Calculated properties

Task: estimate the MACE-MPA-0 (machine-learned potential) result for BeTeO4 (I-4, no. 82).
Answer: volume 14.8 Å³/atom

Q: What does PBEsol give for Ti2ZrSnO8 (I-4) (+2.4% uniaxial strain along [001])?
A: The volume is 10.8 Å³/atom.

Task: estimate the MACE-MPA-0 (machine-learned potential) result for TaNbFe4In2 (R-3m, no. 166).
Answer: volume 14.8 Å³/atom

Q: What does r2SCAN give for zincblende SiGe?
A: The volume is 21.4 Å³/atom.

Task: estimate the LDA result for Mg2ZnO3 (P-3m1, no. 164) (uniaxial strain ε = -0.8% along [1-100]).
Answer: volume 9.3 Å³/atom

Q: What does r²SCAN+rVV10 give for Pt (Fm-3m)?
A: The volume is 15.2 Å³/atom.
In the lab, it shows a volume of 15.08 Å³/atom (diffraction).

Q: What does MACE-MPA-0 (machine-learned potential) give for H2CdGeO4 (Pm, no. 6) (+0.5% biaxial strain parallel to (001))?
A: The volume is 9.5 Å³/atom.

Q: What does PBEsol+D3(BJ) give for MgZnBr4 (Cmmm)?
A: The volume is 24.5 Å³/atom.

Q: What does PBEsol give for MgZnGeSb2 (P-6m2, no. 187) (at a pressure of 1 GPa)?
A: The volume is 25.2 Å³/atom.

Task: estimate the PBE result for CaCl2-type PtO2 (-2.4% biaxial strain parallel to (001)).
Answer: volume 10.7 Å³/atom

Q: What does PET-OMat-S (machine-learned potential) give for TiCrN2 (P3m1, no. 156)?
A: The volume is 11.4 Å³/atom.

Task: estimate the PBE result for InNa3O2 (Pmmm, no. 47).
Answer: volume 18.0 Å³/atom

Q: What does PBE give for Ni4GeSi3 (R3, no. 146) (uniaxial strain ε = +1.2% along [1-100])?
A: The volume is 12.1 Å³/atom.

Q: What does PET-OMat-S (machine-learned potential) give for PtCu (Amm2, no. 38)?
A: The volume is 14.7 Å³/atom.

Task: estimate the PBE result for Zr2HfO6 (P-3m1, no. 164).
Answer: volume 11.1 Å³/atom

Q: What does PET-OMat-S (machine-learned potential) give for Ru3Mo2NiCu2 (C222)?
A: The volume is 13.4 Å³/atom.